Computed values

[PET-OMat-S (machine-learned potential)] MnFe3Al2 [Cmmm], at 8 GPa: mean atomic volume = 11.0 A^3/atom
[PBEsol] NaVBr6 [F-43m]: mean atomic volume = 30.8 A^3/atom
[PBEsol] Bi2RuFeO6 [C2/m]: heat of formation = -1.03 eV per atom
[r2SCAN+D3(BJ)] carbon ditelluride (CTe2) [Cmce], at 0.5 GPa: unit-cell edge length a = 6.809 Å, b lattice parameter = 6.207 Å, unit-cell parameter c = 9.147 Å, ρ_calc = 4.591 g/cc, nearest-neighbor distance averaged over all atoms = 1.907 Å, d_avg (Te site to first-shell neighbours) = 1.907 Å
[PBEsol] CaNi2O3 [Pmmn], on the lattice of CaCu2O3: net spin moment = 0.04 μ_B/atom
[HSE06] Mg2HgZnS4 [P3m1]: unit-cell edge length a = 4.007 Å, unit-cell parameter c = 13.10 Å, ρ_calc = 4.038 g/cc, nearest-neighbor distance averaged over all atoms = 2.428 Å
[PBEsol] Mn4GaC2As [P-6m2] (remark: doubtful: two programs disagree under PBEsol): k (589 nm) = 2.957
[LDA] MgCo6GaC2 [Fm-3m], +3% uniaxial strain along [111]: N(E) within ~0.2 eV of EF = 0.851 states/eV per atom, largest atomic spin magnetic moment = 0.000 μB
[LDA] ZrTi2SnS8 [C2/m]: mean atomic volume = 20.1 A^3/atom
[PET-OMat-S (machine-learned potential)] monoclinic zinc molybdate: mean atomic volume = 11.3 A^3/atom; vs lab value: ZnMoO4 (P-1): volume = 14.27 Å³/atom (diffraction)
[MACE-MPA-0 (machine-learned potential)] copper aluminum oxide (CuAlO2) [C2] (remark: doubtful): K0 = 132 GPa; vs lab value: CuAlO2 (R-3m): bulk modulus = 200 GPa (high-pressure X-ray diffraction)
[HSE06] Ta5C3P2 [R-3m]: N(E) within ~0.2 eV of EF = 0.209 states/eV per atom